* InAlPAs in R3m, No. 160, under biaxial strain of +1% in the (0001) plane: PET-MAD-S 1.6 (machine-learned potential) energy relative to the unstrained cell 2.169 meV/atom, mean in-plane stress, positive in tension 1.399 GPa
* MgCdSe2 in Pmn21, No. 31: HSE06 lattice constant a 3.926 Å, lattice constant b 8.098 Å, lattice constant c 6.438 Å, density 4.781 g/cm³, mean distance to the nearest neighbour 2.587 Å
* MgHfPd2 in Fm-3m, +3% biaxial strain in the (111) plane: AM05 density of states within about 0.2 eV of the Fermi level 0.576 states/eV per atom, mean Fermi velocity 5.941 10⁵ m/s, energy relative to the unstrained cell 20.38 meV/atom, mean in-plane stress, positive in tension 6.345 GPa
* Ti2N in Cmcm: r2SCAN density 4.998 g/cm³, mean distance to the nearest neighbour 2.047 Å, lattice constant a 2.956 Å, lattice constant b 11.30 Å, lattice constant c 4.367 Å, mean distance from the N site to its 6 nearest neighbours 2.097 Å; vs experiment: Ti2N (P42/mnm): density 4.91 g/cm³ (X-ray density)
* Mo2W5 in R-3m, No. 166, keeping the Ta2W5 lattice: HSE06 (remark: without LO-TO splitting) highest zone-center phonon frequency 233 cm-1
* Fe2SnGe in P4/mmm: PBEsol lowest optical phonon at the zone centre (negative if imaginary) 87.65 cm⁻¹
* Sc2PbS4 in R-3m, No. 166: HSE06+D3(BJ) volume 24.1 Å³/atom; vs experiment: Sc2PbS4 (Pnma): volume 21.40 Å³/atom (diffraction)
* SrCaAuP in F-43m: LDA mean electron effective mass 0.12 m_e